DFT results

[r²SCAN] B20 chromium monogermanide, under 9 GPa pressure: N(E) within ~0.2 eV of EF = 0.682 states/eV per atom, spin polarisation near the Fermi level = 7.96 %, maximum atom-resolved spin moment = 1.880 μB
[HSE] orthorhombic Y3NbO7 (Pnma): elastic Debye temperature θD = 539.5 K
[r²SCAN] tetragonal strontium orthosilicate (I4/mmm): electron effective mass = 0.54 mₑ
[HSE] trigonal ordered Mo0.5W0.5SiC2 (P3m1): N(E) within ~0.2 eV of EF = 0.258 states/eV per atom
[GGA-PBEsol] rhombohedral Sr2PdAl (R3m): N(E) within ~0.2 eV of EF = 0.803 states/eV per atom, average band velocity magnitude at EF = 4.110 10⁵ m/s, G_VRH = 6.41 GPa, polycrystalline Young's modulus (Hill) = 17.68 GPa, elastic stiffness c11 = 45.39 GPa, elastic stiffness c12 = 33.67 GPa
[HSEsol] tetragonal V2NbGa2 (P4/mbm): N(E) within ~0.2 eV of EF = 0.338 states/eV per atom
[AM05] hexagonal ZrPd2Sb (P6_3/mmc): N(E) within ~0.2 eV of EF = 0.627 states/eV per atom
[HSE] Ca2VO4 (I4/mmm), on the lattice of Sr2VO4: maximum atom-resolved spin moment = 1.048 μB
[AM05] alpha-Ta2C (P-3m1): N(E) within ~0.2 eV of EF = 0.245 states/eV per atom
[GGA-PBEsol] CdSc4Sb4Se (R3m), on the lattice of CdAl4Sb4Se: electron effective mass = 1.51 mₑ
[mBJ] tetragonal Sr2ZrO2S2 (I4/mmm): threshold energy for strong absorption (10 per micrometer) = 3.778 eV, reflectance R at λ = 589 nm = 14.88 %, refractive index at a wavelength of 589 nm = 2.256, k (589 nm) = 0.000, refractive index at a wavelength of 193 nm = 2.584, k (193 nm) = 1.180
[HSE] monoclinic Ga4Al2N5P (Cm), under 6 GPa pressure: threshold energy for strong absorption (10 per micrometer) = 4.353 eV, reflectance R at λ = 589 nm = 17.44 %, refractive index at a wavelength of 589 nm = 2.434, k (589 nm) = 0.004, refractive index at a wavelength of 193 nm = 3.019, k (193 nm) = 1.109
[RS-DDH] monoclinic Mg2Al2CdS6 (C2/m): calculated electronic band gap = 2.9 eV
[GW (G0W0@r2SCAN)] orthorhombic Ba2ZnS3 (Pnma), +1.6% (001) biaxial strain: calculated direct gap Eg,dir = 3.245 eV; vs observed: unstrained Ba2ZnS3 (Pnma): band gap = 3.18 eV (powder, optical absorption spectrum)
[PET-OMAD-S (machine-learned potential)] tetragonal Al2GaN2As (I4mm): cell volume per atom = 12 Å^3/atom
[GAM] monoclinic ScInO3 (P2/m): electron effective mass = 0.54 mₑ
[rev-vdW-DF2] Co2AgAl (P4/mmm): N(E) within ~0.2 eV of EF = 1.188 states/eV per atom, average band velocity magnitude at EF = 1.933 10⁵ m/s, spin polarisation near the Fermi level = -76.27 %, maximum atom-resolved spin moment = 1.053 μB
[r²SCAN] orthorhombic TiSi3C4 (Amm2): elastic Debye temperature θD = 907.0 K
[PET-OMAD-S (machine-learned potential)] monoclinic BiTeS (C2/m) (remark: without LO-TO splitting): maximum zone-center phonon frequency (no LO-TO splitting) = 202 1/cm
[MACE-MPA-0 (machine-learned potential)] La4Co2Cu (R-3m): cell volume per atom = 25 Å^3/atom
[GGA-PBEsol] tetragonal Fe6Co2MnNi (I4mm), I4mm chemical order, 57% hetero-pairs: magnetic moment = 2.0 μ_B/atom
[vdW-DF-cx] InAl2 (P-3m1) (remark: doubtful: it includes the strain energy of another functional's geometry): E_form = 0.1 eV atom⁻¹
[AM05] RbIn2TiCl6 (R3), +0.75% biaxial strain in the (0001) plane: N(E) within ~0.2 eV of EF = 0.691 states/eV per atom, spin polarisation near the Fermi level = 100 %, maximum atom-resolved spin moment = 0.956 μB
[DFT-LDA] MgZrRhIn (F-43m): bulk modulus B0 = 139 GPa